Within HISS, WC-type MoP ((11-20) biaxial strain, ε = +1%) is found to have an atomic volume of 14 Å³/atom. As measured, unstrained MoP (P-6m2) has a volume of 14.35 Å³/atom (diffraction).
Ag4IrCu [I422] was studied in PET-OMat-S (machine-learned potential), where its atomic volume equals 17 Å³/atom.
Within PET-OMAD-S+D3(BJ) (machine-learned potential), Ba2SrCl6 [P-62m] is found to have an atomic volume of 26 Å³/atom.
Within rVV10, P [P2/m] (-0.5% [010] uniaxial strain) is found to have an atomic volume of 21 Å³/atom. Experimentally, unstrained P (Cmce) has a volume of 19.03 Å³/atom (293 K, diffraction).
Within GGA-PBEsol, AsNO [Cc] is found to have an atomic volume of 15 Å³/atom.
Hg4ZnS2Se3 [Imm2] was studied in PET-OMat-S (machine-learned potential), where its atomic volume equals 28 Å³/atom.
Within PET-OMAD-S (machine-learned potential), CsCdZn3As3 [Pmm2] is found to have an atomic volume of 24 Å³/atom.
CoPt3 [C2/m] was studied in HSE12s, where its atomic volume equals 15 Å³/atom. Experimentally, CoPt3 (Pm-3m) has a volume of 14.06 Å³/atom (diffraction).
TiGaB [P-6m2] ((0001) biaxial strain, ε = +1%) was studied in OFR2, where its atomic volume equals 12 Å³/atom.
HfSn2Se6 [R-3] (+3.6% [11-20] uniaxial strain) was studied in rVV10, where its atomic volume equals 27 Å³/atom.
ordered Ge1.5Si1.5C [Pmm2] (P = 1.5 GPa) was studied in SevenNet-0 (machine-learned potential) (remark: doubtful: it relaxed to a cell whose proportions differ from the given one's by over 8%), where its atomic volume equals 16 Å³/atom.
Within optPBE-vdW, MgCdZnSe3 [Imm2] is found to have an atomic volume of 27 Å³/atom.
Pb6HgS6Se [R3m] was studied in HSE, where its atomic volume equals 34 Å³/atom.
Within WC, CdSiP2 [I-42d] is found to have an atomic volume of 21 Å³/atom.
TaNb2 [Cmcm] was studied in r²SCAN, where its atomic volume equals 18 Å³/atom.
3C-SiC was studied in r²SCAN, where its atomic volume equals 10 Å³/atom. In the lab, SiC (F-43m) shows a volume of 10.35 Å³/atom (diffraction).
BiAsO4 [I41/a] (-0.5% biaxial strain in the (110) plane) was studied in PET-OMat-S (machine-learned potential), where its atomic volume equals 13 Å³/atom. In the lab, unstrained BiAsO4 (I41/a) shows a volume of 12.58 Å³/atom (diffraction).
Li3Y2ScS3Te3 [P31m] was studied in GGA-PBEsol, where its atomic volume equals 25 Å³/atom.
ordered Sn0.5Si0.5HfO4 [Immm] was studied in DFT-LDA, where its atomic volume equals 11 Å³/atom.
Within r²SCAN, TiMoC [P31m] is found to have an atomic volume of 13 Å³/atom.
Within HISS, CdAl4P4Te [R3m] (-2% [11-20] uniaxial strain) is found to have an atomic volume of 22 Å³/atom.
Within GGA-PBEsol, Mo4Cu3Pt [Cmm2] is found to have an atomic volume of 14 Å³/atom.
ordered Cd0.5Hg0.5S0.25Te0.75 [P3m1] was studied in DFT-LDA, where its atomic volume equals 31 Å³/atom.
ordered Mg2PtIn0.5Al0.5 [P-6m2] was studied in SG4, where its atomic volume equals 19 Å³/atom.
LaCu2Si2 [Fmmm] was studied in GGA-PBEsol, where its atomic volume equals 17 Å³/atom.
Within PET-OMAD-S (machine-learned potential), SbAsO4 [I41/a] is found to have an atomic volume of 12 Å³/atom. In the lab, SbAsO4 (P21/m) shows a volume of 14.65 Å³/atom (diffraction).
CaMgHf2O6 [Imm2] was studied in r²SCAN, where its atomic volume equals 12 Å³/atom.
Within PBEsol+U, MnS [Cmc21] is found to have an atomic volume of 22 Å³/atom. In the lab, MnS (F-43m) shows a volume of 21.95 Å³/atom (diffraction).
Within DFT-LDA, Ta3In [P4/mmm] (+1.6% uniaxial strain along [001]) is found to have an atomic volume of 18 Å³/atom.
Ba3In2Zn [P4/mmm] was studied in GGA-PBEsol, where its atomic volume equals 35 Å³/atom.
Within PET-OMat-S (machine-learned potential), Cd6SeTe5 [P3m1] is found to have an atomic volume of 35 Å³/atom.
BaS2 [Immm] was studied in SevenNet-l3i5 (machine-learned potential), where its atomic volume equals 31 Å³/atom. Experiment gives BaS2 (C2/c) a volume of 29.04 Å³/atom (diffraction).